DFT results

| Crystal | Symmetry | System | Theory | Remark | Result | experiment |
|---|---|---|---|---|---|---|
| ordered CuInS0.5Se1.5 | C2, No. 5 | - | LDA | - | unit-cell parameter a 12.67 Å; b 5.635 Å; unit cell dimension c 5.645 Å; crystallographic density D_x 5.755 g/cm^3; average nearest-neighbor distance 2.351 Å; lattice parameter β (conventional cell) 116.4 ° | - |
| CsCl-type MnHg | - | - | r2SCAN | not the ground state | calculated bandgap energy 0.0 eV | band gap = 0 eV (metallic, no gap) |
| FeCl2 | R-3m | - | PBEsol | - | net magnetic moment μ 1.3 μB per atom | saturation moment per atom = 1.467 μB (single crystal, in a saturating field, 4.2 K, saturation magnetisation above the metamagnetic transition) |
| NbP (niobium monophosphide) | P6_3/mmc, No. 194 | started as NiAs type | r2SCAN | doubtful: it includes the strain energy of another functional's geometry | energy per atom referenced to the I41md structure 75.55 meV per atom | - |
| SnGe2O6 | C2 | +2% biaxial strain in the (010) plane, other dimensions held | PBEsol | - | average nearest-neighbor distance 1.790 Å; longest O–X distance (X = first-shell neighbor) 1.953 Å | - |
| HfTi2SiO8 | C2/m, No. 12 | +2% biaxial strain in the (001) plane, other dimensions held | PBE | - | harmonic mean of the directional hole effective masses 2.463 m₀; ΔE vs. the undeformed cell 12.86 meV per atom; direction-averaged in-plane stress σ_ip (positive for tension) 9.922 GPa | - |
| Fe3Pt2Ni5 | C2/m | - | PBE | - | minimum distance from Fe to its nearest neighbors 2.470 Å; longest Fe–X distance (X = first-shell neighbor) 2.633 Å | - |
| glaserite-type Na2BaMgP2O8 | P-3m1, No. 164 | - | TPSS | doubtful: it includes the strain energy of another functional's geometry | E_form -2.6 eV/atom | - |
| cubic strontium titanium oxide | Pm-3m, No. 221 | - | r2SCAN | - | Voigt-Reuss-Hill Poisson ratio ν_VRH 0.234; longitudinal sound velocity v_l (polycrystalline) 8.303 km/s; transverse elastic wave velocity in the polycrystal 4.891 km/s; θ_D from elastic constants 706.4 K | Poisson's ratio = 0.23, longitudinal speed of sound = 8.03 km/s (perovskite structure, polycrystal), transverse speed of sound = 4.78 km/s (perovskite structure, polycrystal), Debye temperature = 515 K (from heat capacity below 9 K, on a single crystal) |
| hexagonal lanthanum oxysulphide | - | - | PBEsol | - | frequency of the lowest Γ-point optical mode (negative values denote imaginary frequencies) 105.8 cm⁻¹; direction-averaged optical dielectric constant 5.381; n_∞ (orientational average) 2.320; signed birefringence (n_ε − n_ω) 0.009 | electronic permittivity = 4.67, refractive index = 2.2 (hexagonal, single crystal) |
| Li2GeTeO6 | R3, No. 146 | - | GLLB-SC | - | m_e* 0.55 m₀ | - |
| ordered Ta0.5Nb0.5N | P-6, No. 174 | - | PBEsol | without LO-TO splitting | highest phonon wavenumber at q = 0 (without LO–TO splitting) 678 cm⁻¹ | - |
| NiFe | P4/nmm | started as Cmme | PET-OMat-S (machine-learned potential) | - | energy per atom referenced to the P4/nmm structure 0.00 meV per atom | - |
| BSb (boron antimonide) | P6_3/mmc, No. 194 | - | LDA | - | average volume per atom 22 Å^3/atom | - |
| K2TlScBr6 | Fm-3m, No. 225 | - | PET-OMat-S (machine-learned potential) | - | average volume per atom 40 Å^3/atom | - |
| WCu | P4/nmm, No. 129 | - | WC | - | average DOS within approximately ±0.2 eV of the Fermi level 0.564 states/eV per atom; Fermi-surface average of v_F 4.091 10⁵ m/s | - |
| CoFe | R-3m, No. 166 | - | PBEsol | - | E_form 0.1 eV/atom | - |
| CdZn2Sc2O6 | R3m | - | PBEsol | - | harmonic mean of the directional hole effective masses 0.814 m₀ | - |
| NiCu | Pm-3m | - | PBE | - | net magnetic moment μ 0.1 μB per atom | - |
| ordered Sn0.5GeSi1.5N4 | C2, No. 5 | - | PBE | doubtful | harmonic mean of the directional hole effective masses 1.419 m₀ | - |
| SnReTe4 | P-6m2, No. 187 | - | rev-vdW-DF2 | - | average DOS within approximately ±0.2 eV of the Fermi level 0.718 states/eV per atom | - |
| Si3GeN4SeO | P1 | P1 order with 46% unlike pairs | PBEsol | - | calculated bandgap energy 3.5 eV | - |
| Co2Pd4Ge2Si | Pm, No. 6 | - | PET-OMat-S (machine-learned potential) | without LO-TO splitting | highest phonon wavenumber at q = 0 (without LO–TO splitting) 355 cm⁻¹ | - |
| YLaAl2O6 | P-3m1, No. 164 | - | PBE | - | average volume per atom 13 Å^3/atom | - |
| ordered Mn3Al0.5Ga0.5C | Fm-3m, No. 225 | +1.6% uniaxial strain along [111] | LDA | - | average DOS within approximately ±0.2 eV of the Fermi level 0.813 states/eV per atom; spin polarisation near the Fermi level -31.04 %; largest local spin magnetic moment μ_spin 1.205 μB | - |
| Rb2AuCuO4 | Amm2, No. 38 | - | LDA+U | - | average volume per atom 19 Å^3/atom | - |
| Li8PbO6 (octalithium plumbate) | R-3, No. 148 | +2.25% shear strain between [1-100] and [0001] | GLLB-SC | - | m_e* 0.84 m₀ | - |
| Ga3V3N8 | P-6, No. 174 | +3% uniaxial strain along [0001], other dimensions held | PBEsol | - | ΔE vs. the undeformed cell 10.03 meV per atom; uniaxial tensile stress (negative in compression) 8.432 GPa | - |
| KLaZr2O6 | Pmm2, No. 25 | - | r2SCAN | - | E_form -3.5 eV/atom | - |
| zinc-blende Si0.5Sn0.5 | - | - | GFN1-xTB (tight binding) | - | transverse elastic wave velocity in the polycrystal 2.338 km/s; θ_D from elastic constants 258.8 K | - |
| ordered Ba0.5Sr0.5HfO3 | P4/mmm, No. 123 | +1.6% biaxial strain in the (001) plane | MACE-MPA-0 (machine-learned potential) | - | ΔE vs. the undeformed cell 7.874 meV per atom; direction-averaged in-plane stress σ_ip (positive for tension) 5.247 GPa | - |
| ordered AlIn0.5Ga0.5O3 | R3, No. 146 | - | MACE-MPA-0 (machine-learned potential) | - | frequency of the lowest Γ-point optical mode (negative values denote imaginary frequencies) 159.8 cm⁻¹ | - |